Computed values

* SrCuSF (P4/nmm): r2SCAN+rVV10 bulk modulus 78 GPa
* Cs2HgSe2 (I4/mmm): HSEsol volume 46.3 Å³/atom; vs lab value: Cs2HgSe2 (Pbam): volume 39.83 Å³/atom (100 K, diffraction)
* ZnGa2GeN4 (I-42m): r2SCAN+rVV10 volume 11.3 Å³/atom
* chalcopyrite CdSiP2: PBEsol, with HSE06's band energies acoustic phonons' share of the holes' resistance, to the nearest 5% 10 %, momentum relaxation time of holes 82 fs, hole mobility along c, where the crystal is tetragonal, trigonal or hexagonal 440 cm²/(V s), hole mobility from full matrix elements, along the best axis 440 cm²/(V s), size of the Seebeck coefficient with 10¹⁸ holes per cm³, by that model 340 μV/K, holes' density-of-states mass on HSE06's bands 0.43 mₑ
* La3AlO6 (Cmc21): HSE06 lattice thermal conductivity along a at 300 K by the Boltzmann equation in HSE06 2.51 W/(m K), lattice thermal conductivity along b at 300 K by the Boltzmann equation in HSE06 1.84 W/(m K), lattice thermal conductivity along c at 300 K by the Boltzmann equation in HSE06 3.70 W/(m K), free path beyond which half of the heat is carried at 300 K by the Boltzmann equation in HSE06 28.5 nm, mean lattice thermal conductivity with one isotope of each element at 300 K by the Boltzmann equation in HSE06 2.68 W/(m K), share of the heat-carrying phonons' scattering that is by four-phonon collisions at 300 K by the Boltzmann equation in HSE06 9.2 %
* Sb2S3 (P21/c): HSE06+D3 volume 23.9 Å³/atom; vs lab value: Sb2S3 (Pnma): volume 24.30 Å³/atom (diffraction)
* Ca3YTi4O12 (Pm): G₀W₀@r2SCAN narrowing of the bands at the Fermi level by G0W0 from r2SCAN 12 %, occupied bandwidth by G0W0 from r2SCAN 0.29 eV, quasiparticle weight Z at the Fermi level by G0W0 from r2SCAN 0.513
* zinc-blende BeTe: r2SCAN, quasi-harmonic to first order mean linear thermal expansion at 300 K by r2SCAN 8.4 10⁻⁶/K, mean linear thermal expansion from 300 to 1000 K by r2SCAN 10.0 10⁻⁶/K, mean Grüneisen parameter at 300 K by r2SCAN 0.958, thermal pressure coefficient at 300 K by r2SCAN 1.45 MPa/K; vs lab value: linear thermal expansion coefficient 7.66 10⁻⁶/K (zinc blende, 300 K)
* BaCaMgP2 (P3m1): r²SCAN volume 28.1 Å³/atom
* MgZn4Te5 (I-4), gap: own, wavelength: 1550, thickness: 500: r2SCAN with independent particles and HSEsol's gap, at 1550 nm refractive index at 1550 nm, if that lies below the direct gap 2.678, birefringence at 1550 nm, if that lies below the direct gap 0.001
* Ga2Se5 (I4/m): r2SCAN+rVV10 volume 24.3 Å³/atom
* Ag2O3 (Fdd2): Boltzmann equation in r2SCAN share of the lattice thermal conductivity that is tunnelling between modes at 300 K by the Boltzmann equation in r2SCAN 1.60 %, ratio of the best direction's lattice thermal conductivity to the worst's at 300 K by the Boltzmann equation in r2SCAN 2.58, lattice thermal conductivity in its worst direction at 300 K by the Boltzmann equation in r2SCAN 12.96 W/(m K), mean width of the phonons, as a share of their frequency, at 300 K by the Boltzmann equation in r2SCAN 0.54 %, mean lattice thermal conductivity in r2SCAN at 300 K 23.53 W/(m K)
* Sr2Zr7O16 (R-3): the study of doping limits (r2SCAN, against HSE06's band edges) p-type doping limit above the valence-band top 1.66 eV, n-type doping limit below the conduction-band bottom 0.53 eV
* Sr4As2O (I4/mmm): r2SCAN+rVV10 net moment 0.00 μB/atom
* Fe5Al2Si (I4/mmm): r²SCAN net moment 0.00 μB/atom
* Al2Ti7O15 (C2/m): Meep, on r2SCAN wire-grid extinction ratio at 365 nm 2.0 dB, wire-grid transmittance at 365 nm 92 %
* WAs14O24 (P1): r2SCANh computed least direct gap 4.67 eV, computed band gap with spin-orbit coupling 4.61 eV, density 4.01 g/cm³, energy above competing phases 96 meV/atom
* Ta2V3Si (P63/mmc): Eliashberg theory (on r2SCAN's linear response, with PBEsol's spin-orbit correction) Sommerfeld coefficient γ in r2SCAN, with any correction for spin-orbit coupling 23.43 mJ/(mol K²), superconducting temperature by anisotropic Eliashberg theory in r2SCAN, with any correction for spin-orbit coupling 10.0 K, electron-phonon coupling λ 0.87, superconducting temperature by isotropic Eliashberg theory in r2SCAN, with any correction for spin-orbit coupling 9.7 K, spread of the superconducting gap over the Fermi surface in r2SCAN, with any correction for spin-orbit coupling 31 %, London penetration depth without defects in r2SCAN, with any correction for spin-orbit coupling 84 nm
* Zn2As2O7 (C2/m): HSE06 complexity factor of the holes in HSE06 1.7, hole mass in HSE06, in the lightest direction 0.90 mₑ, hole mass in HSE06, in the heaviest direction 6.79 mₑ, least vertical distance from the holes' band to the next, near its edge, in HSE06 0.47 eV, assured complexity factor of the holes in HSE06 1.7, assured density-of-states mass of the holes in HSE06 2.22 mₑ
* Ge7Si25 (P1): r²SCAN net moment 0.00 μB/atom
* InTi4N3 (P63/mmc): linear response in r2SCAN electron-phonon coupling λ 0.18
* Tm3Sb5O12 (I-43m): r²SCAN density 7.15 g/cm³, energy above competing phases -41 meV/atom
* Sc2(CN2)3 (R-3c): r²SCAN lattice thermal conductivity in its best direction at 300 K by the Boltzmann equation in r2SCAN 5.76 W/(m K)
* RbIO2F2(111) (Pca21): r2SCAN+rVV10 (remark: perhaps lowered by a distortion) surface energy 0.38 J/m2